First-principles data

* monoclinic Na2Li2Sr2CaSi2N6 in Cm: an estimate of Ce³⁺'s light (PBEsol ΔSCF and a learned potential's force constants) estimated Stokes shift for trivalent cerium 0.37 eV, estimated FWHM of each of the two Ce³⁺ emission bands at 300 K 245 meV
* Sr3CaZrO6 in R-3c: an estimate of Ce³⁺'s light (PBEsol ΔSCF and a learned potential's force constants) estimated Stokes shift for trivalent cerium 0.30 eV, estimated FWHM of each of the two Ce³⁺ emission bands at 300 K 222 meV